First-principles data

Task: estimate the r2SCAN+rVV10 result for Rb4BiSnI3 [P-3m1].
Answer: net magnetic moment 0.00 μB per atom

Task: estimate the HSE06 result for monoclinic Co4 K1 O8 [P2_1/m].
Answer: net magnetic moment 0.00 μB per atom

Task: estimate the r2SCAN result for monoclinic Cu1 Fe3 Na2 O8 [C2/m].
Answer: density 4.22 g/cm³

Q: What does r2SCAN give for hexagonal Ir1 P1 W1 [P-62m] (no spin)?
A: The volume is 14.0 Å³ per atom.

Q: What does r2SCAN give for K2HgNiF6 [Fm-3m]?
A: The net magnetic moment is 0.00 μB per atom.

Q: What does r2SCAN give for YPd5Au2 [P4/mmm]?
A: The volume is 16.7 Å³ per atom.

Task: estimate the r2SCAN+U+rVV10 result for monoclinic Cr1 Na1 O4 P1 [C2/c].
Answer: volume 11.5 Å³ per atom

Task: estimate the LDA result for CrSe [P4/nmm].
Answer: formation energy -0.30 eV per atom

Q: What does r2SCAN+rVV10 give for MnGeO3 ilmenite?
A: The volume is 10.4 Å³ per atom.
Experiment gives MnGeO3 (Pbca) a volume of 12.20 Å³/atom (diffraction).

Task: estimate the r2SCAN result for Ca2SiO4 [P63mc].
Answer: volume 13.8 Å³ per atom
When Ca2SiO4 (P21/c) is measured, the volume is 12.37 Å³/atom (diffraction).

Task: estimate the r2SCAN+U result for Mo2O5 [Fddd].
Answer: largest atomic moment 1.09 μB, magnetisation 0.00 T and lead of parallel spins over the best other order -6 meV per magnetic atom

Q: What does r2SCAN give for tetragonal Ge2 Ir2 U1 [P4/nmm]?
A: The density is 14.21 g/cm³, the energy above competing phases is -15 meV/atom, the cohesive energy is 6.14 eV/atom and the states at Fermi level is 0.65 per eV per atom.

Q: What does r2SCAN give for orthorhombic Cr1 Ir1 O4 [Pmmm]?
A: The volume is 10.1 Å³ per atom.

Task: estimate the r2SCAN result for hexagonal B2 Pt3 [P6_3/mmc] (no spin).
Answer: density 16.40 g/cm³, cohesive energy 6.08 eV/atom and states at Fermi level 0.14 per eV per atom

Task: estimate the PBEsol+DMFT at 600 K result for trigonal Br2 Mn1 [P-3m1] (double counting: following, kelvin: 600).
Answer: magnetic ions' share of the states at the poorer edge of the gap by DMFT, taken as 0 if there is no gap or a wide band sets it 39 %

Q: What does r2SCAN+rVV10 give for rhombohedral As2 K4 Zn1 [R-3m]?
A: The volume is 35.7 Å³ per atom.
Measurements on As2 K4 Zn1 (R-3m) find a volume of 36.67 Å³/atom (293 K, diffraction).

Task: estimate the r2SCAN result for orthorhombic Ni4 Pd1 Pt1 [Amm2].
Answer: largest atomic moment 0.95 μB, magnetisation 0.64 T and size of the spin polarisation at Fermi level 77 %

Q: What does r2SCAN give for hexagonal Eu2 Pd1 Si3 [P6/mmm]?
A: The net magnetic moment is 1.16 μB per atom.

Q: What does r2SCAN give for hexagonal Ce1 Co4 Ga1 [P-6m2]?
A: The net magnetic moment is 0.76 μB per atom.
In experiments on Ce1 Co4 Ga1 (alloy, P6/mmm), the saturation moment per atom is 0.3667 μB (4 K, magnetisation to 9 T).

Task: estimate the PBE result for tetragonal Hf2 O6 Pa1 [P4_2/mnm].
Answer: density 9.01 g/cm³, energy above competing phases 115 meV/atom, cohesive energy 7.66 eV/atom and states at Fermi level 0.17 per eV per atom

Q: What does r2SCAN give for ZrTa6B4C5 [R3m]?
A: The volume is 10.6 Å³ per atom.

Task: estimate the r2SCAN result for orthorhombic ordered Ba1.5Ca1.5Sb2 [Pmc2_1].
Answer: formation energy -1.19 eV per atom

Q: What does r2SCAN give for Cu3AuSc4O12 [Pm]?
A: The net magnetic moment is 0.00 μB per atom.

Q: What does r2SCAN give for NaBTeO5 [C2]?
A: The net magnetic moment is 0.00 μB per atom.